Computed values

Ga₄P₃N (P4̄3m); PET-OMAD-S (machine-learned potential); incompressibility 95 GPa
B1 YS; DFT-LDA; incompressibility 111 GPa; vs lab value: bulk modulus 96.95 GPa
ZrW₃Al₂C₂ (P3m1); PET-OMat-S (machine-learned potential); incompressibility 179 GPa
GaAl₂P₂As (I4̄m2); PET-MAD-S 1.6 (machine-learned potential); incompressibility 74 GPa
HfTaC₂ (P4/mmm); MACE-MPA-0 (machine-learned potential); incompressibility 329 GPa
Be₃ZnTe₄ (P4̄3m); PET-OMAD-S (machine-learned potential); incompressibility 55 GPa
HfTiN₂ (P4/nmm), SL with (m, n) = (2, 2); DFT (PBEsol); incompressibility 276 GPa
SrZn₂As₂ (P3̄m1); DFT (PBE); incompressibility 55 GPa
PbTe (Fm-3m), on the lattice of BaTe; DFT (PBEsol); incompressibility 13 GPa; vs lab value: unstrained PbTe (NaCl type, Fm-3m): bulk modulus 41.1 GPa (single crystal, 298 K, ultrasonic)
zinc-blende InAs; DFT (PBE); incompressibility 48 GPa; vs lab value: bulk modulus 60 GPa (zincblende)
TiMo (Pm3̄m); DFT (PBEsol); incompressibility 185 GPa
IrRhAl2 (P4/mmm); DFT (PBEsol); incompressibility 229 GPa
TaW₂CN₂ (P6̄m2); PET-MAD-S 1.6 (machine-learned potential); incompressibility 291 GPa
anti-NiAs-type NbN; PET-OMAD-S (machine-learned potential); incompressibility 294 GPa; vs lab value: NbN (hexagonal epsilon, P63/mmc): bulk modulus 373 GPa (ceramic, 300 K, ultrasonic measurements)
rock-salt MgO, strained +2.25% in shear between [001] and [110]; DFT (PBEsol); incompressibility 158 GPa; vs lab value: unstrained MgO (NaCl-type cubic, Fm-3m): bulk modulus 160 GPa (powder, 300 K, synchrotron XRD in diamond-anvil cell)
LaRh2Si2 (I4/mmm); DFT (PBEsol); incompressibility 144 GPa
TaWNb₂ (Fm3̄m); DFT (r2SCAN); incompressibility 214 GPa
BAlP2 (P3m1); DFT (PBEsol); incompressibility 108 GPa
ScInN₂ (R3m); PET-MAD-S 1.6 (machine-learned potential); incompressibility 135 GPa
MoTa₂C₃ (P3̄m1); PET-OMat-S (machine-learned potential); incompressibility 315 GPa
TaNb₂ (I4/mmm), keeping the TaMo₂ lattice; MACE-MPA-0 (machine-learned potential); incompressibility 327 GPa
rock-salt RbH (Fm3̄m); DFT (PBEsol); incompressibility 12 GPa; vs lab value: bulk modulus 10 GPa (powder, high-pressure X-ray diffraction)
Pt (Fm-3m); BLYP; incompressibility 199 GPa; vs lab value: bulk modulus 278 GPa
LaGa₂ (P6/mmm); DFT (PBEsol); incompressibility 74 GPa